First-principles data

When magnetoplumbite (lead hexaferrite) is calculated with r2SCAN+D4, the net magnetization is 0.62 Bohr magnetons per atom. As measured, it has a saturation moment per atom of 0.625 μB (magnetoplumbite, crystal-oriented sample, extrapolated to 0 K and infinite field). When cubic Laves phase YIr₂ is calculated with BEEF-vdW, with its ensemble's spread, the formation enthalpy is -0.81 eV atom⁻¹. Experimentally, it has a formation enthalpy of -178 kJ/mol (give or take 0.029, by direct-synthesis calorimetry). We ran PBE0 on samarium phosphate in P2₁/c and found that its ion-clamped dielectric constant is 3.16. We ran r2SCAN+D3 on Magnéli phase V5O9 in P-1 and found that its V spin moment is 1.28 μ_B. We ran r2SCAN+D4 on skutterudite rhodium triantimonide and found that its bulk modulus B is 101 GPa. Experimentally, it has a bulk modulus of 95 GPa (skutterudite). We ran PBE+D3 on BaCuB2O5 in C2 (remark: in its own antiferromagnetic order) and found that its net magnetization is 0.00 Bohr magnetons per atom. We ran r2SCAN+rVV10 on half-Heusler zirconium nickel tin and found that its computed minimum vertical gap between the valence and conduction bands is 1.15 eV. In the lab, it shows a smallest direct gap of 1.0 eV (half-Heusler, single crystal, optical reflectivity with Kramers-Kronig analysis). When Ru₂TiSi in Fm-3m is calculated with B3LYP, the computed energy band gap is 1.14 eV. In the lab, Ru2TiSi (Fm-3m) shows a band gap of 0.24 eV (polycrystal). We ran r2SCAN+D3 on calcium gallate in Pna2₁ and found that its formation enthalpy is -2.49 eV atom⁻¹. When chromium(II) fluoride in P2₁/c is calculated with HSE06 hybrid DFT (remark: in its own antiferromagnetic order), the net magnetization is 0.00 Bohr magnetons per atom. When TlAgTe2 in I-4m2 is calculated with r2SCAN meta-GGA, the unit cell dimension a is 3.572 Å and the cell parameter along the c axis is 18.778 Å. In experiments on TlAgTe2 (I-4m2), a = 3.92, c = 15.22 Å (diffraction). When Eu₉MgB₂₀O₄₁S₂ in P6₃/m is calculated with r2SCAN+rVV10, the formation enthalpy is -2.92 eV atom⁻¹. When Na2Ti2As2O in I4/mmm is calculated with vdW-DF3-opt2, the unit cell dimension a is 4.040 Å and the cell parameter along the c axis is 15.182 Å. In the lab, it shows a = 4.081, c = 15.331 Å (anti-K2NiF4 type, 310 K, powder neutron diffraction). We ran HSEsol on La2Ti2O7 in P21 (remark: of the electrons alone, at long wavelengths) and found that its refraction index is 2.19 and its birefringence δ is 0.0878. We ran r2SCAN meta-GGA on Ti₅Ge₃ in P6₃/mcm and found that its net magnetization is 0.00 Bohr magnetons per atom. We ran PBE+D3 on ScCu₂ in I4/mmm and found that its unit cell dimension a is 3.246 Å and its cell parameter along the c axis is 8.240 Å.